When Sn₄AsF₄Cl [Cm] (+1% biaxial strain in the (010) plane) is calculated with rev-vdW-DF2, the lattice constant a is 9.622 Å, the lattice constant b is 7.653 Å, the lattice constant c is 5.861 Å, the density is 5.104 g/cm³, the mean distance to the nearest neighbour is 2.334 Å and the shortest distance from Sn to its first shell of neighbours is 2.135 Å. In the lab, Mn (I-43m) shows a volume of 12.20 Å³/atom (diffraction). We ran DFT (PBEsol) on manganese metal (Mn) [Fm-3m] and found that its volume is 10.3 Å³ per atom. We ran PBE+D3(BJ) on WSSe [P-3m1] (+1.5% uniaxial strain along [11-20]) and found that its mean transverse strain is -0.258 %. We ran PBE0 on MnRh2O4 [Fd-3m] (+6.75% shear strain between [001] and [110]) and found that its calculated band gap is 3.46 eV. When PbVCSn [P3m1] (on the lattice of PbSiCSn) is calculated with DFT (PBE), the mean distance to the nearest neighbour is 2.246 Å. We ran DFT (PBEsol) on NiGe [Pnma] (on the lattice of RhGe) and found that its density of states within about 0.4 eV of the Fermi level is 0.420 states/eV per atom. We ran DFT (PBE) on strontium magnesium tungstate (Sr₂MgWO₆) [I4/m] (-1% biaxial strain in the (001) plane) (remark: doubtful) and found that its hole mass (harmonic mean over directions) is 2.047 m_e. When Cu2HgSiTe4 [Aem2] is calculated with DFT (PBEsol), the volume is 27.4 Å³ per atom. We ran DFT (r2SCAN) on AgIn [P-6m2] (+0.75% uniaxial strain along [11-20]) and found that its density of states within about 0.2 eV of the Fermi level is 0.279 states/eV per atom, its mean Fermi velocity is 11.69 10⁵ m/s, its energy relative to the unstrained cell is 0.332 meV/atom and its uniaxial stress, positive in tension is 0.565 GPa. We ran optB88-vdW on TaW2MoN4 [P-3m1] (-2.4% biaxial strain in the (0001) plane) and found that its density of states within about 0.2 eV of the Fermi level is 0.406 states/eV per atom. Experimentally, unstrained PtSn4 (orthorhombic PtSn4 type, Ccce) has a band gap of 0 eV (metallic, no gap). When PtSn₄ [Ccce] (-0.75% biaxial strain in the (001) plane) is calculated with DFT-LDA, the calculated band gap is 0.00 eV. When a nanosheet of boron nitride (BN) (+2.4% uniaxial strain along a shortest lattice vector, other dimensions held) is calculated with Tersoff (force field), the lowest optical phonon at the zone centre (negative if imaginary) is 888.7 cm⁻¹. We ran DFT (PBE) on ScGaAl₂N₄ [Cm] and found that its transverse speed of sound in a polycrystal is 4.520 km/s and its elastic Debye temperature is 658.0 K. When CuAu-I GaAlAs₂ is calculated with DFT-LDA (remark: doubtful), the static dielectric constant is 13.4. When AgGaO2 (Pna21) is measured, the volume is 13.59 Å³/atom (293 K, diffraction). When silver gallate (AgGaO₂) [P4/mmm] is calculated with r²SCAN+D3(BJ), the volume is 12.6 Å³ per atom. We ran PBE+D3 on beta-gallium monosulfide (-0.75% biaxial strain in the (0001) plane) and found that its lowest optical phonon at the zone centre (negative if imaginary) is 21.84 cm⁻¹. We ran DFT (PBE) on Ta₄Mo₂RuCo [R-3m] (-2% biaxial strain in the (0001) plane) and found that its magnetic moment is 0.14 μB per atom. We ran SCAN on TaNiGa₂ [I4/mmm] (on the lattice of TaNiAl2) and found that its magnetic moment is 0.23 μB per atom. We ran DFT (r2SCAN) on BaFe2P2O8 [P-1] and found that its volume is 12.3 Å³ per atom. We ran DFT (PBEsol) on CdMg₃S₃Se [P3m1] and found that its elastic Debye temperature is 271.4 K. We ran PET-OMat-S (machine-learned potential) on Co3Pt2Ni3 [P4mm] and found that its elastic constant C44 is 131.5 GPa. We ran rev-vdW-DF2 on GeSnBr2I2 [R3m] (remark: doubtful) and found that its hole mass (harmonic mean over directions) is 2.061 m_e. We ran DFT (PBE) on rocksalt silver(I) chloride (+1.5% shear strain between [001] and [110]) and found that its energy relative to the unstrained cell is 0.131 meV/atom and its shear stress is 0.089 GPa. We ran DFT (PBEsol) on ZrTi₃O₈ [P-4m2] (-0.75% uniaxial strain along [110]) and found that its calculated smallest direct gap is 2.212 eV. As measured, In0.5Ga0.5N (alloy, wurtzite, P63mc) has a band gap of 1.75 eV (film, 295 K, optical absorption). We ran PW91 on InGaN₂ [P3m1] and found that its calculated smallest direct gap is 0.225 eV. We ran GFN1-xTB (tight binding) on In₂PAs [R3m] (-2.4% biaxial strain in the (0001) plane) and found that its volume is 26.5 Å³ per atom. When KBiHf₂O₆ [Amm2] (+4.5% biaxial strain in the (001) plane, other dimensions held) is calculated with HSE06@PBE, the calculated smallest direct gap is 4.926 eV. When ZrHg₃ [Pm-3m] is calculated with vdW-DF-C09, the density of states within about 0.2 eV of the Fermi level is 0.766 states/eV per atom and the mean Fermi velocity is 3.919 10⁵ m/s. When Ti₅SiN₈ [I-4] (+2% uniaxial strain along [100]) is calculated with DFT (PBE) (remark: doubtful: the differences between the cells may be largely numerical noise or rounding), the mean distance to the nearest neighbour is 1.860 Å. We ran WC on Ca₃AsBr₃ [Pm-3m] and found that its calculated smallest direct gap is 1.513 eV. We ran GFN1-xTB (tight binding) on NbMoS4 [P-6m2] (-0.5% uniaxial strain along [1-100]) and found that its volume is 17.0 Å³ per atom. Experiment gives IrSn4 (I41/acd) a band gap of 0 eV (a metal, no gap). When IrSn4 [Ccce] is calculated with DFT (r2SCAN), the calculated band gap is 0.00 eV.